crystal, space group, system, experiment, theory, remark, result
beta-silicon nitride, -, "(0001) facet, slab thickness = 5.8 Å", bulk Si3N4 (Fd-3m): band gap 5.05 eV, HSE06@PBE, -, theoretical band gap 3.73 eV
strontium digallide, "P6/mmm, #191", "calcium dopant on a strontium site, sublattice concentration 1/8", -, vdW-DF2, -, average DOS within approximately ±0.4 eV of the Fermi level 0.429 states/eV per atom
CdZr3, "Pm-3m, #221", "(111) facet, slab thickness = 7.6 Å", -, GGA-PBEsol, -, workfunction 4.07 eV
Sn3SiO8, Cmmm, "neutral O vacancy (next to 3 Sn), 24-atom cell, from the pure elements", -, GGA-PBEsol, doubtful: it includes the strain energy of another functional's geometry, defect formation enthalpy ΔHf 4.21 eV
LiB2C4, "Amm2, #38", -, -, WC, -, average DOS within approximately ±0.4 eV of the Fermi level 0.208 states/eV per atom
BAs, P-6m2, "sheet, 1 layer", "bulk BAs (cubic (zinc blende), F-43m): band gap 1.82 eV (single crystal, 300 K, UV-visible absorption)", HSE06@PBE, -, theoretical band gap 1.19 eV
double perovskite LiBa2ReO6, Fm-3m, "(110) surface, 11.4 Å film", -, GGA-PBEsol, -, avg. NN distance rNN 2.061 Å; film thickness (nucleus to nucleus) 11.06 Å; shortest interatomic distance 1.788 Å
WMo3N2, Imm2, "(010) surface, 8.5 Å film", -, GGA-PBE, -, workfunction 4.00 eV
In5AuNi2Pd2, "Pm, #6", -, -, LAK, -, average DOS within approximately ±0.4 eV of the Fermi level 0.422 states/eV per atom
TiCoNiSi2, I-4m2, "(100) surface, 7.1 Å film", -, GGA-PBE, -, average DOS within approximately ±0.2 eV of the Fermi level 0.862 states/eV per atom
Bi2Ag2KCs3, "Pm, #6", -, -, PBE+D3(BJ), -, atomic volume 39.8 Å^3/atom
rock-salt magnesia, -, "neutral lithium in an interstitial position, supercell size: 54 atoms, chemical potential limit: O-rich", -, RPBE+D3, doubtful: it includes the strain energy of another functional's geometry, defect formation enthalpy ΔHf 5.65 eV
Cu2NiPt, "C2/m, #12", "(010) facet, slab thickness = 3.9 Å", -, optB88-vdW, -, magnetic moment per atom 0.22 μB per atom
PtRh, "P4/mmm, #123", "(110) facet, slab thickness = 3.8 Å", -, GGA-PBEsol, -, surface energy per unit area 2.46 J m⁻²
rock-salt zirconium mononitride, "Fm-3m, #225", "(110) facet, slab thickness = 8.0 Å", ZrN (Fm-3m): work function 3.9 eV, GGA-PBEsol, -, workfunction 2.97 eV
palladium dibromide, "R-3m, #166", "two-dimensional crystal, layer count 2", -, LDA, -, average DOS within approximately ±0.2 eV of the Fermi level 1.787 states/eV per atom
ordered NiAs0.5Sb0.5, "P-6m2, #187", "neutral missing arsenic atom, 32-atom supercell", -, GGA-PBEsol, -, average DOS within approximately ±0.4 eV of the Fermi level 0.604 states/eV per atom
Ga3AlP2As2, Cm, "(010) surface, 3.9 Å film", -, r²SCAN, doubtful: it includes the strain energy of another functional's geometry, surface energy per unit area 0.65 J m⁻²
Sn2Si2Ge3C, "Cm, #8", "(010) facet, slab thickness = 7.8 Å", -, r²SCAN, -, workfunction 4.41 eV
IrO2, Pa-3, "Nb substituting for Ir, 1 in 8", -, GGA-PBEsol, -, substitutional energy -5.69 eV
InAlSc4N6, "Cmmm, #65", -, -, r²SCAN, doubtful, "relative permittivity εr (electronic contribution, averaged over directions) 8.405"
Pt4GeSi, C2/m, -, -, GGA-PBEsol, -, frequency of the lowest Γ-point optical mode (negative values denote imaginary frequencies) 51.95 cm⁻¹
Al5P3Sb2, C2, -, -, GGA-PBE, doubtful, effective mass of electrons 0.33 m0
Ga2S2Te, "I4_1md, #109", "zinc dopant on a gallium site, sublattice concentration 1/12", -, SevenNet-l3i5+D3(BJ) (machine-learned potential), -, substitutional energy 0.44 eV
WZrC2, -, "slab model of the (11-20) surface, ~9 Å thick, indexed on the ordered crystal's axes, outermost W replaced by Ti", -, r²SCAN, -, average DOS within approximately ±0.2 eV of the Fermi level 0.325 states/eV per atom; maximum local spin moment 0.000 μ_B
HfTiCN, "R3m, #160", "(11-20) facet, slab thickness = 9.4 Å", -, r2SCAN+SOC, doubtful: it includes the strain energy of another functional's geometry, surface energy per unit area 3.37 J m⁻²
CaCo2As2, I4/mmm, "(100) surface, 8.0 Å film", -, GGA-PBE, -, magnetic moment per atom 0.00 μB per atom
YNbO4, P21/c, -, -, GGA-PBE, -, formation energy per atom -3.12 eV/atom
Pt3Au, Pm-3m, -, -, GGA-PBEsol, doubtful, "mixing enthalpy (reference states: Pt and Au, both in space group Fm-3m) 60.94 meV/atom"
NbSiC2, "R3m, #160", -, -, GGA-PBEsol, -, a-axis lattice constant 3.185 Å; lattice constant c 16.59 Å; calculated density 4.957 g cm⁻³; avg. NN distance rNN 1.954 Å; shortest interatomic distance 1.914 Å
Ge2Si, "I4/mmm, #139", "two-dimensional crystal, layer count 2", -, LDA, -, workfunction 4.76 eV
RuMo2TiN2, "Imm2, #44", "(100) facet, slab thickness = 8.3 Å", -, GGA-PBE, -, average DOS within approximately ±0.2 eV of the Fermi level 0.577 states/eV per atom